compound & symmetry & case & functional & result & observed \\
\hline
tetragonal GaO₄Ru & I4₁md & - & HSE06 & computed Eg^dir 1.50 eV; mass per unit volume 6.34 g/cm3 & - \\
orthorhombic AuO₄Ta & Pmma & - & r²SCAN & computed Eg^dir 1.02 eV & - \\
RhOF & Pmn21 & - & HSE06 & computed Eg^dir 2.26 eV & - \\
trigonal O₄PtSi & P3̄ & - & r²SCAN & computed Eg^dir 2.22 eV & - \\
monoclinic Cr₃NaO₈ & C2/m & - & r2SCAN+U & computed Eg^dir 1.98 eV & - \\
monoclinic Ba₂BeO₅Sr₂ & P2₁/m & - & r²SCAN & computed Eg^dir 3.50 eV & - \\
monoclinic HfO₄Pd & P2/c & - & r²SCAN & computed Eg^dir 1.12 eV & - \\
rhombohedral AuMgO₃Y & R3̄m & - & r²SCAN & computed Eg^dir 3.06 eV & - \\
orthorhombic Al₂InO₆Ti & Pna2₁ & - & r2SCAN+U & computed Eg^dir 1.21 eV & - \\
Cs2SiH6 & Fm-3m & - & HSE06 & computed Eg^dir 3.80 eV & - \\
rhombohedral F₃Ir₂K₃O₆ & R3̄c & - & HSE06 & computed Eg^dir 2.36 eV & - \\
Cu2RhTiO6 & Pnnm & - & r²SCAN & computed Eg^dir 0.25 eV & - \\
orthorhombic SiO₂ (silica) & Cmcm & no spin & r2SCAN+rVV10 & computed Eg^dir 6.13 eV & SiO2 (P42/mnm): optical gap = 8.75 eV (single crystal, 290 K, optical absorption threshold) \\
Gd3RuO6 & P21/c & - & HSE06 & computed Eg^dir 2.14 eV & - \\
orthorhombic HfO₄Pb₂ & Pbam & - & HSE06 & computed Eg^dir 3.13 eV & - \\
monoclinic NbO₂ (niobium dioxide) & P2₁/c & - & HSE06 & computed Eg^dir 1.57 eV & - \\
monoclinic F₈TaY & P2₁ & - & HSE06+D3 & computed Eg^dir 8.24 eV; mass per unit volume 4.09 g/cm3 & - \\
tetragonal CaGeP₂ & I4̄2d & - & HSE06 & computed Eg^dir 2.28 eV & - \\
cubic CoIr₂Te₄ & Fd3̄m & - & HSE06 & computed Eg^dir 1.19 eV; mass per unit volume 9.09 g/cm3; decomposition energy ΔEd (compound minus competing phases) -13 meV atom⁻¹ & - \\
monoclinic AuLa₃O₆ & P2₁/c & - & HSE06 & computed Eg^dir 3.82 eV; computed SOC-corrected band gap 3.63 eV & - \\
monoclinic CrInS₅Zn₂ & Cm & - & r2SCAN+rVV10 & computed Eg^dir 1.44 eV & - \\
triclinic GeO₇W₂ & P1̄ & - & r2SCAN+U+rVV10 & computed Eg^dir 0.90 eV & - \\
TiNb2O5 & P-1 & - & r2SCAN+U & computed Eg^dir 0.66 eV & - \\
triclinic Ba₃P₄Sb₂ & P1̄ & - & r²SCAN & computed Eg^dir 0.46 eV & - \\